r2SCAN predicts that hexagonal W2CSi (P-6m2) (remark: without LO-TO splitting) has a maximum zone-center phonon frequency (no LO-TO splitting) of 612 cm⁻¹. r2SCAN+D3(BJ) gives monoclinic Ga2In2Al4Te3Se5 (Pm) a directional harmonic mean hole mass ⟨1/mh*⟩⁻¹ of 0.367 m_e and a mixing energy relative to In6Ga2Te3Se5 and Al6Ga2Te3Se5 in the Pm structure of -10.97 meV/atom. HSE03 gives V substituting for Ti in RbKTiCl6 (F-43m) (1 in 4) a calculated energy of the lowest unoccupied state relative to the highest occupied state of 2.210 eV, a total magnetization of the cell of 1 μ_B and a max. atomic spin moment ms of 1.015 μ_B. AM05 gives the (11-20) surface of CdZnS2 (P3m1) (6.0 Å film) a calculated bandgap of 2.48 eV. PBEsol predicts that trigonal scandium indium aluminum nitride (ScInAlN3) (P3m1) has an arithmetic mean of the Voigt and Reuss shear moduli of 127.4 GPa, an E_VRH of 318.6 GPa, a c11 of 406.8 GPa, a c12 of 133.8 GPa and a c13 of 98.98 GPa. r2SCAN gives In4Se3S (Pm-3m) a volumetric mass density of 6.149 g/cc, a mean nearest-neighbour distance of 2.908 Å, a lattice constant a of 5.815 Å, an average bond length from Se to its 6 closest atoms of 2.908 Å and an average bond length from S to its 6 closest atoms of 2.908 Å. LDA gives a two-dimensional crystal of trigonal SnSTe (P3m1) (1-layer) (remark: doubtful) a work function Φ of 5.68 eV. PBE gives rhombohedral Ni-Cu compound Ni2Cu5(11-20) (R-3m) (6.3-Å-thick slab) a work function Φ of 4.48 eV. r2SCAN predicts that Sr substituting for La in LaNbO4 (I41/a) (1 in 4) has a lattice constant a of 5.419 Å, a cell parameter along the c axis of 11.62 Å, an average distance from the dopant site to its 8 nearest neighbors of 2.568 Å and a volumetric strain based on volume per atom of 0.742 %. PW91 predicts that a (100) film of PtSi (about 11 Å thick, with Al for the outermost Si) has a work function Φ of 4.33 eV. rSCAN predicts that L12 AuCu3 (Pm-3m) (remark: doubtful) has a Fermi velocity averaged over the Fermi surface of 8.815 10⁵ m/s. optB88-vdW predicts that the (11-20) surface of Ga2NP (R3m) (5.3 Å film) (remark: doubtful: it includes the strain energy of another functional's geometry) has a surface energy γ of 0.86 J m-2. PBEsol gives zinc-blende aluminum nitride(110) (4.6-Å-thick slab) a VBM depth below vacuum of 5.24 eV. In experiments on AlN (P63mc), the ionisation energy is 9.5 eV (air-exposed epitaxial film, unchanged after sputter and anneal, synchrotron ARUPS). HSE06@PBE gives the (10-10) surface of wurtzite ZnO (P63mc) (8.5 Å film) a calculated bandgap of 2.64 eV. Experiment gives bulk ZnO (wurtzite, P63mc) a band gap of 3.2 eV. PBE gives Ag substituting for Cd in CdZnSSe (Pmm2) (1 in 8) (remark: doubtful: the moment doesn't fit the electron count, so bands are partly filled on this k-mesh) a total magnetization of the cell of 0.629 μ_B and a max. atomic spin moment ms of 0.087 μ_B. LDA gives the neutral Li interstitial (Li_{i}) in monoclinic GeSi5 (C2/m) (36-atom supercell) a max. displacement of host atoms of 0.071 Å. PBE0@PBE gives rhombohedral SnPbSeTe(11-20) (R3m) (6.7-Å-thick slab) a calculated bandgap of 1.47 eV. PBEsol predicts that the (100) surface plane of orthorhombic titanium cobalt nickel silicide (Ti2CoNiSi2) (Pmn21) (7.3-Å-thick slab) has an electronic DOS in a window of about ±0.2 eV centered on the Fermi energy of 1.097 states/eV per atom. PBEsol predicts that substitutional Ta on the Nb site (Ta_{Nb}) (next to 1 C and 5 N) in tetragonal Nb3CN2 (I4/mmm) (6.67% Ta doping) (remark: doubtful: the cells may differ in a second way, such as a distortion that only some of them made, so their differences needn't come from the stated change) has an electronic DOS in a window of about ±0.4 eV centered on the Fermi energy of 0.398 states/eV per atom. LDA predicts that substitutional In on the Nb site (In_{Nb}) in a sheet of Nb2CS2 (1 of 14 replaced) has an electronic DOS in a window of about ±0.4 eV centered on the Fermi energy of 0.247 states/eV per atom. PBEsol predicts that orthorhombic copper germanium telluride(100) (Imm2) (4.3-Å-thick slab) has an electron affinity χ of 4.13 eV. r2SCAN+D3(BJ) predicts that a two-dimensional crystal of monoclinic In3Se2S (Cm) (2-layer slab) (remark: doubtful) has a VBM depth below vacuum of 5.94 eV. PET-MAD-S 1.6+D3(BJ) (machine-learned potential) gives monoclinic ordered Al0.8Ga0.2As (Cm) an atomic volume of 22.6 A^3/atom. LDA predicts that monoclinic ordered Sn0.25Si0.25Ge0.5(100) (C2/m) (H-passivated thin film, t = 20.5 Å) has a work function Φ of 4.36 eV. MACE-MPA-0 (machine-learned potential) gives demicheleite-(I) (bismuth sulfide iodide) (Pnma) a heat of formation of -0.50 eV per atom. In the lab, it shows a formation enthalpy of -116.3 kJ/mol (powder, 298 K, decomposition pressure measurements). LDA predicts that a (001)-oriented slab of gadolinium antimonide (ca. 9 Å thick, outermost gadolinium exchanged for lutetium) has a work function Φ of 4.34 eV. PBEsol predicts that cubic ordered Cs0.75Rb0.25Cl (Pm-3m) has a mean electronic dielectric constant ε∞ of 2.473, a long-wavelength index of refraction (isotropic average) of 1.573 and a signed birefringence (nε − nω) of 0.000. PBE+D3(BJ) predicts that monoclinic Ga2Al3P3As2 (Cm) (remark: doubtful: it includes the strain energy of another functional's geometry) has a heat of formation of -0.44 eV per atom. PBE predicts that the (11-20) surface plane of rhombohedral vanadium nickel fluoride (VNiF) (R3m) (3.9-Å-thick slab) has a mean nearest-neighbour distance of 2.125 Å, a vertical distance between the film's topmost and bottommost nuclei of 3.055 Å and a minimum nearest-neighbour distance of 1.974 Å. rSCAN predicts that substitutional Pb on the Tl site (Pb_{Tl}) in D023 TlPd3 (25% Pb doping) has an electronic DOS in a window of about ±0.4 eV centered on the Fermi energy of 0.376 states/eV per atom. PBE predicts that monoclinic ordered HfSi0.5Sn0.5(010) (P21/m) (7.8-Å-thick slab) has a calculated bandgap of 0.00 eV. PBE+D3(BJ) gives hexagonal zirconium tribromide (P63/mcm) (remark: doubtful) an electronic DOS in a window of about ±0.4 eV centered on the Fermi energy of 0.295 states/eV per atom.